First-principles data

| Formula | Space group | Method | Result | experimental value |
|---|---|---|---|---|
| SnN2Se2 | C2/m | r²SCAN+rVV10 | gap slope with pressure -15.9 meV/GPa; calculated gap slope with log volume 0.18 eV; calculated least direct gap slope with log volume -0.08 eV; hydrostatic bulk modulus 11.2 GPa | - |
| Ca2InNbO6 | P21/c | r²SCAN | gap slope with pressure 25.0 meV/GPa; calculated gap slope with log volume -4.05 eV; calculated least direct gap slope with log volume -4.08 eV; hydrostatic bulk modulus 162 GPa | - |
| InAl<sub>2</sub>P<sub>3</sub> | Cc, no. 9 | r²SCAN | gap slope with pressure -18.4 meV/GPa; calculated gap slope with log volume 1.52 eV; calculated least direct gap slope with log volume 1.60 eV; hydrostatic bulk modulus 82.7 GPa | - |
| Tl<sub>2</sub>HgSnSe<sub>4</sub> | I-42m, no. 121 | r²SCAN+rVV10 | gap slope with pressure -174 meV/GPa; calculated gap slope with log volume 5.33 eV; calculated least direct gap slope with log volume 2.86 eV; hydrostatic bulk modulus 30.7 GPa | - |
| In<sub>3</sub>AsSe<sub>2</sub>S | Pmn2<sub>1</sub>, no. 31 | r²SCAN+rVV10 | gap slope with pressure 14.4 meV/GPa; calculated gap slope with log volume -0.44 eV; calculated least direct gap slope with log volume -0.43 eV; hydrostatic bulk modulus 30.5 GPa | - |
| Rb<sub>2</sub>In<sub>2</sub>B<sub>2</sub>P<sub>4</sub>O<sub>16</sub>(OH)<sub>2</sub> | P-1, no. 2 | r²SCAN | gap slope with pressure 81.4 meV/GPa; calculated gap slope with log volume -4.90 eV; calculated least direct gap slope with log volume -4.77 eV; hydrostatic bulk modulus 60.1 GPa | - |
| Sr<sub>2</sub>CaV<sub>2</sub>O<sub>8</sub> | R-3m, no. 166 | r²SCAN | gap slope with pressure 9.9 meV/GPa; calculated gap slope with log volume -0.90 eV; calculated least direct gap slope with log volume -1.23 eV; hydrostatic bulk modulus 90.7 GPa | - |
| stibnite Sb<sub>2</sub>S<sub>3</sub> | Pnma, no. 62 | r²SCAN+rVV10 | gap slope with pressure -48.7 meV/GPa; calculated gap slope with log volume 1.23 eV; hydrostatic bulk modulus 25.1 GPa | pressure slope of the gap = -70 meV/GPa, bulk modulus = 27.2 GPa (300 K, synchrotron powder XRD) |
| Na<sub>6</sub>SnI<sub>8</sub> | Fm-3m, no. 225 | r²SCAN+rVV10 | gap slope with pressure -90.0 meV/GPa; calculated gap slope with log volume 1.49 eV; calculated least direct gap slope with log volume 0.78 eV; hydrostatic bulk modulus 16.5 GPa | - |
| C<sub>18</sub>H<sub>16</sub>Cl<sub>2</sub>N<sub>2</sub>O<sub>10</sub> | P-1, no. 2 | r²SCAN+rVV10 | gap slope with pressure -55.9 meV/GPa; calculated gap slope with log volume 0.71 eV; calculated least direct gap slope with log volume 0.65 eV; hydrostatic bulk modulus 12.6 GPa | - |
| BiVO(PO<sub>4</sub>) | P-1, no. 2 | r²SCAN+U | gap slope with pressure 4.5 meV/GPa; calculated gap slope with log volume -0.35 eV; calculated least direct gap slope with log volume -0.43 eV; log moment slope with log volume 0.05; hydrostatic bulk modulus 76.9 GPa | - |
| Lu<sub>5</sub>Y<sub>3</sub>O<sub>12</sub> | I2<sub>1</sub>2<sub>1</sub>2<sub>1</sub>, no. 24 | r²SCAN | gap slope with pressure 19.1 meV/GPa; calculated gap slope with log volume -3.02 eV; calculated least direct gap slope with log volume -3.03 eV; hydrostatic bulk modulus 159 GPa | - |